DFT results

trigonal ordered NbMoS₁.₅Se₂.₅ (P3m1) was studied in WC (remark: doubtful), where its density of states within about 0.4 eV of the Fermi energy equals 0.374 states/eV per atom.
Within PET-MAD-S 1.6+D3(BJ) (machine-learned potential), Ga5Al3S8 (P3m1) is found to have a K0 of 38 GPa.
GeSi2N4 (P21/m) (+1% uniaxial strain along [010]) was studied in PET-OMat-S (machine-learned potential), where its atomic volume equals 11.4 Å³/atom.
LaZn (Pm-3m) (on the lattice of YZn) was studied in r2SCAN, where its density of states within about 0.2 eV of the Fermi energy equals 0.865 states/eV per atom and its avg. Fermi velocity vF equals 5.087 10⁵ m/s.
tetragonal Zn₂VSc (P4/mmm) (+3.6% shear deformation between [100] and [001]) was studied in PBEsol, where its mean NN distance equals 2.660 Å, its minimum first-shell coordination distance d_min of V equals 2.612 Å and its longest V–neighbour distance in the first coordination sphere equals 2.666 Å.
Within PBEsol, Hg4TeSSe2 (Pm) is found to have an atomic volume of 29.4 Å³/atom.
Within HSE06@PBE, tetragonal ordered Ge₀.₅Si₀.₅O₂ (P-42₁m) ((001) in-plane biaxial strain of +2.4%, no out-of-plane cell relaxation) is found to have a calculated direct gap Eg,dir of 4.434 eV.
wurtzite AlSb (P63mc) was studied in PBEsol0, where its calculated bandgap energy equals 2.13 eV. Measurements on AlSb (zincblende, F-43m) find a band gap of 1.62 eV.
trigonal Al₂InP₃ (P3m1) was studied in PBEsol, where its atomic volume equals 22.0 Å³/atom.
cubic InCo₆Eu₁₂ (Im-3) was studied in PBE+U, where its formation energy equals 0.10 eV per atom.
Within MACE-MPA-0 (machine-learned potential), trigonal ordered Sn₀.₂₅Ge₀.₃₇₅Si₀.₃₇₅ (P3m1) is found to have a K0 of 64 GPa.
Within revPBE, orthorhombic ordered Sn₀.₇₅Si₀.₂₅O₂ (Immm) (+2.25% equibiaxial strain in (001)) is found to have a calculated direct gap Eg,dir of 1.159 eV.
NaRuO2 (R-3m) (-3% uniaxial strain along [0001]) was studied in PBE, where its frequency of the lowest Γ-point optical mode (negative values denote imaginary frequencies) equals 182.3 cm-1.
Within SevenNet-0 (machine-learned potential), α-Ca is found to have an atomic volume of 42.2 Å³/atom. In the lab, it shows a volume of 43.34 Å³/atom (diffraction).
Within r2SCAN, a sheet of GeSe (+3% biaxial strain in its plane) is found to have an ionisation energy of 5.08 eV.
PdPt3SiGe3 (Pm) was studied in PBE, where its atomic volume equals 16.6 Å³/atom.
Within LDA, marcasite FeTe₂ (Pnnm) (remark: doubtful) is found to have a density of states within about 0.2 eV of the Fermi energy of 0.163 states/eV per atom.
Within r2SCAN, InGaP2 (P3m1) (+1.2% biaxial strain in the (0001) plane) is found to have an atomic volume of 23.4 Å³/atom.
Within LDA, In3Ga2As5 (Cm) (-2% biaxial strain in the (100) plane) is found to have a strain energy per atom of 7.979 meV atom⁻¹ and a direction-averaged in-plane stress σip (positive for tension) of -2.556 GPa.
Within GFN1-xTB (tight binding), orthorhombic ordered Ge₀.₁₂₅Si₀.₈₇₅ (Pmm2) (P = 4 GPa) is found to have an atomic volume of 21.4 Å³/atom.
hexagonal ZnSe was studied in r2SCAN+rVV10, where its formation energy equals -0.82 eV per atom. Measurements on ZnSe (F-43m) find a formation enthalpy of -163 kJ/mol.
Within HSE06@PBE, Ba2AgSb (Fm-3m) (-1% biaxial strain in the (110) plane) is found to have a calculated bandgap energy of 0.48 eV.
Within PBE, NiAs-type MoN (P = 2.5 GPa) is found to have a change in cell volume of -0.707 %.
hexagonal NbSbBr (P-6m2) (-1% equibiaxial strain in (0001)) was studied in rev-vdW-DF2, where its atomic volume equals 23.2 Å³/atom.
Within GFN1-xTB (tight binding), orthorhombic Ga₄NP₂As (Amm2) (P = 8 GPa) is found to have an atomic volume of 18.6 Å³/atom.
trigonal ordered GaP₀.₂₅As₀.₇₅ (P3m1) was studied in PBE, where its formation energy equals -0.35 eV per atom.
Magnéli phase V₅O₉ (+0.8% equibiaxial strain in (001)) was studied in PBEsol, where its density of states within about 0.4 eV of the Fermi energy equals 0.559 states/eV per atom, its spin polarization near EF equals 80.04 %, its maximum spin magnetic moment on a single atom equals 1.193 μ_B, its strain energy per atom equals 1.338 meV atom⁻¹ and its direction-averaged in-plane stress σip (positive for tension) equals 2.850 GPa.
orthorhombic ordered Zr₀.₇₅Ti₀.₂₅Se₂ (Pmm2) was studied in r2SCAN, where its ρ_calc equals 4.785 g/cc, its mean NN distance equals 2.569 Å, its a equals 3.755 Å, its b equals 10.57 Å, its cell length c equals 8.332 Å and its mean first-shell distance at the Se site equals 2.893 Å.
triclinic AlScGa₂O₆ (P1) (+1.5% equibiaxial strain in (100)) was studied in PBE0+D3(BJ)-ATM, where its calculated direct gap Eg,dir equals 5.705 eV.
Within PBEsol, CsRbSr2I6 (P4/mmm) (at 2 GPa) is found to have a change in cell volume of -10.01 %.
Ca4Nb2O9 (P-3m1) was studied in r2SCAN, where its atomic volume equals 14.1 Å³/atom.
rhombohedral Fe₄NiMgO₈ (R3m) (-0.8% equibiaxial strain in (0001)) was studied in rigid-ion Morse (force field) (remark: not the ground state), where its strain energy per atom equals 1.377 meV atom⁻¹ and its direction-averaged in-plane stress σip (positive for tension) equals -2.748 GPa.